Relaxed structures from a DFT study of Li on Si's site in Si3N4 (P31c)

They can include metastable forms and reference structures, such as a clean host or a free molecule. Learned potentials proposed many of the starting structures, and made any amorphous part.

A periodic cell (LiN48Si35, charge +1, net moment 2 μB), relaxed in HSE06 with forces of up to 0.23 eV/Å left:
84
Lattice="3.8763 -6.7139 5.6197 -7.7525 0 5.6197 -3.8763 -6.7139 -5.6197" pbc="T T T"
N -3.86 -6.699 -4.01
N -2.648 -8.833 -2.634
N -6.334 -6.658 -2.6
N -2.656 -4.528 -2.616
N -1.795 -11.238 -1.408
N -8.788 -6.363 -1.27
N -1.157 -6.42 -1.326
N -4.926 -9.346 -1.228
Si -3.49 -8.342 -1.2
N -3.916 -6.669 -1.204
Si -5.534 -6.121 -1.152
Si -2.634 -5.524 -1.203
N -5.623 -4.392 -1.172
N -1.148 -2.607 -1.243
Si -6.149 -9.59 -0.002
Si -0.889 -7.533 -0.048
Si -7.983 -7.263 -0.012
Si -2.296 -2.878 0.03
N -2.375 -8.531 0.129
Si -5.213 -3.265 0.066
Li -2.503 -10.546 0.226
N -6.342 -6.754 0.21
N -2.691 -4.559 0.219
N -5.52 -9.02 1.525
N -8.779 -6.999 1.512
Si 0.323 -11.715 1.619
Si -10.295 -7.819 1.607
Si -5.527 -7.284 1.636
N -1.112 -6.947 1.567
N -5.03 -4.085 1.584
N -1.659 -2.301 1.561
Si -1.615 -0.563 1.646
N -1.24 -10.95 1.659
Si -2.604 -7.789 1.708
N -3.917 -6.683 1.675
Si -3.557 -4.992 1.663
N -3.87 -11.185 2.446
N 0.035 -4.487 2.518
N -7.749 -4.51 2.561
Si 1.596 -3.794 2.727
Si -4.109 -12.863 2.809
Si -5.211 -10.147 2.803
Si -7.992 -6.19 2.833
Si -0.214 -6.187 2.802
Si -6.184 -3.855 2.846
Si -1.309 -3.427 2.838
Si -2.34 -10.553 2.937
Si -9.063 -3.449 2.853
N -6.514 -11.281 3.016
N -2.647 -8.86 3.031
N 1.39 -6.816 3.001
N -6.352 -6.722 3.02
N -2.599 -4.573 3.036
N -6.532 -2.156 3.037
N -4.93 -9.394 4.341
N -1.005 -6.398 4.349
Si -6.453 -12.259 4.445
N -3.843 -6.711 4.44
Si -5.502 -6.207 4.423
Si 2.249 -6.245 4.394
Si -2.535 -5.581 4.448
N -5.568 -4.459 4.373
Si -3.517 -8.408 4.469
Si -7.414 -1.709 4.455
N 0.009 -8.947 5.346
N -3.848 -2.235 5.277
N -7.12 -8.225 5.385
Si -6.048 -9.559 5.644
Si -0.229 -7.266 5.631
Si -5.191 -3.281 5.587
N -6.27 -7.053 5.749
N -6.651 -11.17 5.784
N 1.428 -6.732 5.833
N -2.643 -4.565 5.832
N -6.465 -2.112 5.819
N -2.595 -8.8 5.855
N -5.015 -4.1 7.108
N -5.411 -9.082 7.176
N -1.028 -7.005 7.164
Si -3.545 -5.013 7.242
Si -2.551 -7.834 7.283
Si -5.473 -7.37 7.271
N -3.872 -6.707 7.275
N -3.856 -6.717 10.062

A periodic cell (LiN48Si35, charge +1, net moment 2 μB), relaxed in DD-RSH-CAM:
84
Lattice="3.8763 -6.7139 5.6197 -7.7525 0 5.6197 -3.8763 -6.7139 -5.6197" pbc="T T T"
N -3.86 -6.697 -4.015
N -2.66 -8.838 -2.641
N -6.327 -6.643 -2.608
N -2.646 -4.539 -2.62
N -1.786 -11.247 -1.417
N -8.787 -6.364 -1.267
N -1.159 -6.421 -1.322
N -4.935 -9.343 -1.23
Si -3.499 -8.338 -1.208
N -3.919 -6.664 -1.212
Si -5.536 -6.122 -1.151
Si -2.633 -5.524 -1.203
N -5.628 -4.391 -1.165
N -1.148 -2.608 -1.245
Si -6.153 -9.589 0.002
Si -0.889 -7.525 -0.041
Si -7.983 -7.263 -0.007
Si -2.296 -2.876 0.031
N -2.378 -8.515 0.118
Si -5.214 -3.262 0.07
Li -2.427 -10.515 0.223
N -6.34 -6.763 0.209
N -2.704 -4.554 0.214
N -5.522 -9.021 1.527
N -8.781 -6.997 1.517
Si 0.326 -11.715 1.621
Si -10.297 -7.82 1.605
Si -5.526 -7.285 1.636
N -1.113 -6.949 1.574
N -5.028 -4.085 1.583
N -1.659 -2.303 1.561
Si -1.616 -0.567 1.641
N -1.236 -10.948 1.678
Si -2.604 -7.788 1.702
N -3.916 -6.686 1.672
Si -3.558 -4.995 1.664
N -3.872 -11.186 2.473
N 0.029 -4.488 2.526
N -7.746 -4.51 2.574
Si 1.584 -3.8 2.721
Si -4.108 -12.867 2.812
Si -5.214 -10.146 2.807
Si -7.992 -6.188 2.839
Si -0.215 -6.184 2.803
Si -6.18 -3.856 2.847
Si -1.31 -3.43 2.837
Si -2.344 -10.553 2.947
Si -9.061 -3.452 2.854
N -6.509 -11.29 3.009
N -2.661 -8.862 3.025
N 1.39 -6.811 2.991
N -6.351 -6.712 3.015
N -2.593 -4.582 3.033
N -6.543 -2.161 3.032
N -4.935 -9.392 4.344
Si -6.452 -12.261 4.44
N -3.842 -6.712 4.436
N -1.004 -6.399 4.351
Si 2.249 -6.259 4.385
Si -5.499 -6.207 4.419
Si -2.536 -5.583 4.448
N -5.567 -4.458 4.373
Si -3.521 -8.406 4.467
Si -7.413 -1.71 4.453
N -3.851 -2.234 5.296
N 0.009 -8.948 5.359
N -7.121 -8.219 5.393
Si -6.052 -9.555 5.646
Si -0.229 -7.268 5.634
Si -5.19 -3.282 5.589
N -6.258 -7.059 5.744
N -6.657 -11.171 5.78
N -2.593 -8.794 5.849
N 1.43 -6.74 5.823
N -2.651 -4.564 5.827
N -6.458 -2.107 5.814
N -5.019 -4.102 7.108
N -5.418 -9.085 7.179
N -1.028 -7.006 7.165
Si -3.548 -5.015 7.238
Si -2.552 -7.835 7.281
Si -5.472 -7.374 7.267
N -3.872 -6.709 7.272
N -3.855 -6.718 10.06
